Simulation summary

We ran r2SCAN meta-GGA on Ca2GeO4 (Pbam) (at the lattice parameters of Ca2SnO4) (remark: without LO-TO splitting) and found that its maximum zone-center phonon frequency (no LO-TO splitting) is 635 cm^-1.
We ran HSE06 hybrid DFT on Cs2AlF5 (P4/mmm) (remark: without LO-TO splitting) and found that its maximum zone-center phonon frequency (no LO-TO splitting) is 622 cm^-1.
In experiments on Mg2SiO4 (spinel, Fd-3m), the highest zone-centre phonon is 837 cm⁻¹ (powder, micro-Raman). We ran r2SCAN meta-GGA on Mg2SiO4 (I-42d) (remark: without LO-TO splitting) and found that its maximum zone-center phonon frequency (no LO-TO splitting) is 946 cm^-1.
When Si7C (Amm2) is calculated with HSE06 hybrid DFT (remark: without LO-TO splitting), the maximum zone-center phonon frequency (no LO-TO splitting) is 651 cm^-1.
We ran DFT (PBEsol) on TaRu5Si4 (P4/mmm) ((110)-plane biaxial strain: +0.75%) (remark: without LO-TO splitting) and found that its maximum zone-center phonon frequency (no LO-TO splitting) is 451 cm^-1.
We ran DFT (PBEsol) on Ba3MoO6 (C2/m) (under biaxial strain of +1.5% in the (001) plane, other dimensions fixed) (remark: without LO-TO splitting) and found that its maximum zone-center phonon frequency (no LO-TO splitting) is 729 cm^-1.
We ran r2SCAN meta-GGA on Pd2AuCu3 (P4/mmm) (remark: without LO-TO splitting) and found that its maximum zone-center phonon frequency (no LO-TO splitting) is 212 cm^-1.
When ZnY2O4 (Fd-3m) is calculated with DFT (PBEsol) (remark: without LO-TO splitting), the maximum zone-center phonon frequency (no LO-TO splitting) is 547 cm^-1.
When BaScSiF (P4/nmm) ((100)-plane biaxial strain: +1.5%) is calculated with HISS (remark: without LO-TO splitting), the maximum zone-center phonon frequency (no LO-TO splitting) is 325 cm^-1.
When InGa5Sb6 (P3m1) is calculated with DFT (PBEsol) (remark: without LO-TO splitting), the maximum zone-center phonon frequency (no LO-TO splitting) is 216 cm^-1.
In the lab, Mg2GeO4 (Fd-3m) at ambient pressure shows a highest zone-centre phonon of 777 cm⁻¹ (powder, Raman). When Mg2GeO4 (Imma) (under 8 GPa pressure) is calculated with DFT (PBEsol) (remark: without LO-TO splitting), the maximum zone-center phonon frequency (no LO-TO splitting) is 813 cm^-1.
When Sr2YScPt4Zn2 (C222) is calculated with DFT (PBEsol) (remark: without LO-TO splitting), the maximum zone-center phonon frequency (no LO-TO splitting) is 239 cm^-1.